Computed values

hafnium platinum silicide Hf$_2$Pt$_3$Si$_4$ [P$\bar{3}$m1]
functional: PET-OMat-S (machine-learned potential)
C$_{44}$: 21.59 GPa
Voigt-Reuss-Hill Poisson ratio ν$_{VRH}$: 0.406
polycrystalline P-wave velocity: 3.993 km s⁻¹
transverse acoustic velocity v$_T$ in polycrystalline form: 1.591 km s⁻¹
Debye temperature (elastic): 203.5 K

A15 IrV$_3$, -2.4% biaxial strain in the (110) plane
functional: DFT-PBEsol
remark: doubtful
N(E) within ~0.2 eV of E$_F$: 0.725 states/eV per atom

Cu$_2$PbSiTe$_4$ [I222]
functional: TASK
calculated smallest direct gap: 0.494 eV

molybdenum phosphide MoP$_2$ [Pa$\bar{3}$]
functional: DFT-r2SCAN
bulk modulus B$_0$: 120 GPa
experiment: MoP2 (Cmc21): bulk modulus 238 GPa (equation-of-state fit to compression data)

corundum-type O$_3$V$_2$, -1% biaxial strain in the (11-20) plane
functional: MACE-MPA-0 (machine-learned potential)
ΔE vs. the undeformed cell: 1.557 meV per atom
average in-plane normal stress (+ tensile, − compressive): -2.349 GPa

Al$_3$AsGa$_5$N$_7$ [P3m1]
functional: r2SCAN+rVV10
volume: 12.5 Å^3/atom

iridium copper nitride Ir$_3$CuN [Pm$\bar{3}$m]
functional: vdW-DF-C09
volume: 13.0 Å^3/atom

C$_2$H$_9$N$_4$Se$_4$P [Cc]
functional: HSE06+D3(BJ)
calculated E$_{gap}$: 3.18 eV

tungsten nickel silicide WNi$_2$Si$_3$ [Pmc2$_1$], +1.5% biaxial strain in the (100) plane
functional: SCAN+rVV10
N(E) within ~0.4 eV of E$_F$: 0.257 states/eV per atom

NiCu$_3$ intermetallic [Pmm2]
functional: DFT-PBEsol
volume: 11.1 Å^3/atom

Bi$_3$GaS$_3$Te$_3$ [Pm], -1.2% biaxial strain in the (001) plane
functional: rev-vdW-DF2
median of the optical transition energies: 2.559 eV
ΔE vs. the undeformed cell: 1.658 meV per atom
average in-plane normal stress (+ tensile, − compressive): -0.725 GPa

Al$_2$GaIn$_5$N$_2$P$_6$ [Cm], +1% uniaxial strain along [001]
functional: DFT-r2SCAN
calculated E$_{gap}$: 0.00 eV